{"formula": "ordered Sn0.5Ge0.25Si0.25", "sg": "Pmm2, orthorhombic", "case": "-1% biaxial strain in the (001) plane", "xc": "GFN1-xTB (tight binding)", "volume [Å³/atom]": 27.4}
{"formula": "Li2TaNbSe6", "sg": "R3", "xc": "PW91", "volume [Å³/atom]": 22.5}
{"formula": "ordered Hg0.5Zn0.5Se0.5Te0.5", "sg": "R3m, rhombohedral", "xc": "PBEsol", "volume [Å³/atom]": 28.3}
{"formula": "NiFe intermetallic", "sg": "Pmmn, orthorhombic", "case": "+1% biaxial strain in the (001) plane", "experiment": "unstrained NiFe (P4/mmm): volume = 11.49 Å³/atom (diffraction)", "xc": "PET-OMat-S (machine-learned potential)", "volume [Å³/atom]": 11.4}